{"compound": "monoclinic PdSeO3", "space_group": "P2_1/m, #11", "method": "r2SCAN+rVV10", "B0 [GPa]": 30}
{"compound": "cubic Hf3ZrN3 (hafnium zirconium nitride)", "space_group": "I-43m, #217", "method": "r²SCAN", "B0 [GPa]": 222}
{"compound": "tetragonal V5Si3", "method": "r²SCAN", "B0 [GPa]": 203}
{"compound": "Bi4TeS2", "space_group": "R-3m", "method": "r2SCAN+D4", "B0 [GPa]": 36}
{"compound": "monoclinic Pd6CuSb (palladium copper antimonide)", "space_group": "C2/m, #12", "method": "r²SCAN", "B0 [GPa]": 171}
{"compound": "LaBi3O4Br4", "space_group": "Amm2", "method": "r2SCAN+rVV10", "B0 [GPa]": 43}
{"compound": "cubic Li", "space_group": "Fm-3m, #225", "lab value": "Li (Im-3m): bulk modulus 13.3 GPa (single crystal, from single-crystal elastic constants)", "method": "r²SCAN", "B0 [GPa]": 13}
{"compound": "orthorhombic ScHf4N5 (scandium hafnium nitride)", "space_group": "Immm, #71", "method": "r²SCAN", "B0 [GPa]": 269}